Computed values

- cubic SrTiO3 in Pm-3m: PBEsol+U atomic volume 11.8 Å³/atom; vs expt.: volume = 11.91 Å³/atom (diffraction)
- Ag in Fm-3m, at 3 GPa: CHGNet 0.3.0 (machine-learned potential) atomic volume 17.3 Å³/atom; vs expt.: Ag (Fm-3m) at ambient pressure: volume = 17.06 Å³/atom (diffraction)